Computed values

## LaPd₂In (#166)
optB88-vdW results
cell volume per atom: 22.7 A^3/atom
measured: LaPd2In (P63/mmc): volume = 21.84 Å³/atom (293 K, diffraction)

## Ga₅AlP₄As₂ (#156), uniaxially strained by +1% along [112̄0]
DFT (LDA) results
cell volume per atom: 20.9 A^3/atom

## HgMg₃Se₃Te (#156), (112̄0) plane strained biaxially by +1.2%
PBEsol+D3 results
cell volume per atom: 27.8 A^3/atom

## manganese(II) oxide (MnO) (#131)
DFT-PBEsol results
remark: not the ground state
cell volume per atom: 10.8 A^3/atom
measured: MnO (Fm-3m): volume = 10.98 Å³/atom (diffraction)

## Ir2Cu2Pt (C2/m)
DFT (LDA) results
cell volume per atom: 13.1 A^3/atom

## Sb₄Se₄Br₃Cl (#8)
rVV10 results
cell volume per atom: 30.2 A^3/atom

## B1 barium oxide
DFT-PBEsol results
cell volume per atom: 20.7 A^3/atom

## Ta2P2TeSe (C2)
PET-MAD-S 1.6 (machine-learned potential) results
cell volume per atom: 18.6 A^3/atom

## rubidium hexafluorotantalate (RbTaF₆) (#225)
PET-MAD-S 1.6 (machine-learned potential) results
cell volume per atom: 26.2 A^3/atom

## ZnPbBi₂ (#122)
r²SCAN+SOC results
cell volume per atom: 36.6 A^3/atom

## MgLi2TiSe4 (I-4)
PET-MAD-S 1.6 (machine-learned potential) results
cell volume per atom: 24.9 A^3/atom

## Cs₃NaW₂O₈ (#164)
DFT-r2SCAN results
cell volume per atom: 20.7 A^3/atom

## monoclinic aluminum niobate
DFT-r2SCAN results
cell volume per atom: 11.7 A^3/atom

## Ca₂LaCu (#99)
DFT-r2SCAN results
cell volume per atom: 32.4 A^3/atom

## AgNa₂YCl₆ (#146)
DFT-r2SCAN results
cell volume per atom: 25.6 A^3/atom

## BaMgAg₂V₂O₈ (#147), uniaxially strained by +0.75% along [11̄00]
HSE12s results
cell volume per atom: 13.5 A^3/atom

## B₄P₃Sb (#38), uniaxially strained by +1.5% along [100]
DFT-r2SCAN results
cell volume per atom: 13.3 A^3/atom

## GeSi₈C (#160)
PET-OMat-S (machine-learned potential) results
cell volume per atom: 18.6 A^3/atom

## SrIrGe₂ (#166)
DFT-r2SCAN results
cell volume per atom: 21.2 A^3/atom

## stannite Cu₂CdSiTe₄ (#121), (110) plane strained biaxially by +3%
r²SCAN+D3(BJ)-ATM results
cell volume per atom: 28.7 A^3/atom

## Na₃Sr₃P₂Sb (#189)
mBEEF results
cell volume per atom: 27.3 A^3/atom

## As₃AlN₃P (#156)
DFT-HSE06 results
cell volume per atom: 18.7 A^3/atom

## TiAgZnSn (#99)
LAK results
cell volume per atom: 19.2 A^3/atom

## MoWO₆ (#85)
DFT-HSE06 results
cell volume per atom: 13.8 A^3/atom

## PtHgS2 (P3m1)
MACE-MPA-0 (machine-learned potential) results
remark: doubtful: it relaxed to a cell whose proportions differ from the given one's by over 8%
cell volume per atom: 25.3 A^3/atom

## Cd₂Sn₂NAs₃ (#5)
SOGGA results
cell volume per atom: 23.9 A^3/atom

## magnesium selenide (MgSe) (#136)
SevenNet-0 (machine-learned potential) results
cell volume per atom: 28.1 A^3/atom

## BeHgS₂ (#115), uniaxially strained by -1.5% along [001]
vdW-DF3-opt2 results
cell volume per atom: 19.4 A^3/atom

## RhNiCu (#156)
MACE-MPA-0 (machine-learned potential) results
cell volume per atom: 12.6 A^3/atom

## BaGa₃Si (#107)
SCAN results
cell volume per atom: 21.8 A^3/atom

## GdAg₂Si₂ (#139)
DFT-PBEsol results
cell volume per atom: 18.0 A^3/atom

## W₂Al (#140)
HSE12s results
cell volume per atom: 15.1 A^3/atom